orthorhombic Sn2SiGeO8 (space group #71)
functional: r²SCAN+rVV10
mh* (harmonic average over directions): 1.472 mₑ

rhombohedral CrCl3
functional: r²SCAN+rVV10
mh* (harmonic average over directions): 2.734 mₑ
largest local magnetic moment (spin contribution): 2.953 μB
experimental value: ordered moment = 2.86 μB (single crystal, for Cr, 5.5 K, single-crystal neutron diffraction)

monoclinic Bi4Se3S3 (space group #10)
functional: PBE+D3(BJ)
mh* (harmonic average over directions): 0.202 mₑ
VRH shear modulus G: 23.25 GPa
isotropic Young's modulus in the Voigt–Reuss–Hill (VRH) scheme: 57.64 GPa
largest normal-mode wavenumber at the simulation cell's Brillouin-zone center: 238.0 cm^-1
mixing enthalpy with respect to R-3m Bi2Se3 and R-3m Bi2S3: 6.882 meV atom⁻¹

CdHgZn2Se2Te2 (space group Pmm2)
functional: GGA-PBE
remark: doubtful: the gap is so narrow that the bands may be inverted
mh* (harmonic average over directions): 0.082 mₑ

orthorhombic Cs2SnBr2I4 (space group #44)
functional: GGA-PBE
remark: doubtful
mh* (harmonic average over directions): 0.936 mₑ

BaSrHf2O6 (space group I-42m)
functional: GGA-PBEsol
remark: doubtful
mh* (harmonic average over directions): 2.271 mₑ

trigonal WSSe (space group #164), 2D sheet, thickness of 2 layers
functional: r²SCAN
mh* (harmonic average over directions): 0.788 mₑ

rhombohedral CsRbO6Cl2 (space group #160)
functional: LDA
mh* (harmonic average over directions): 4.153 mₑ

trigonal ZrSSe (space group #156), 2D sheet, thickness of 3 layers
functional: PBE+D3(BJ)
mh* (harmonic average over directions): 0.215 mₑ

monoclinic Al4AsP3 (space group #8)
functional: GGA-PBEsol
mh* (harmonic average over directions): 0.387 mₑ
mixing enthalpy with respect to P63mc AlAs and P63mc AlP: 5.506 meV atom⁻¹

alpha-GeSe (space group Pnma), sheet, 2 layers
functional: GLLB-SC
remark: doubtful
mh* (harmonic average over directions): 0.226 mₑ

trigonal Hf3ZrSe8 (space group #164), 2D sheet, thickness of 2 layers
functional: PBE+D3(BJ)
mh* (harmonic average over directions): 0.177 mₑ

monoclinic In6Ga6P9SbAs2 (space group #6)
functional: GGA-PBEsol
remark: doubtful: the gap is so narrow that the bands may be inverted
mh* (harmonic average over directions): 0.093 mₑ

Ca6N2AsP (space group Pmn21)
functional: mBJ
mh* (harmonic average over directions): 0.527 mₑ

Li2Sc2TeSe3 (space group R3m)
functional: GGA-PBEsol
mh* (harmonic average over directions): 0.808 mₑ

LuScTaNbO8 (space group P2)
functional: AM05
remark: doubtful
mh* (harmonic average over directions): 2.869 mₑ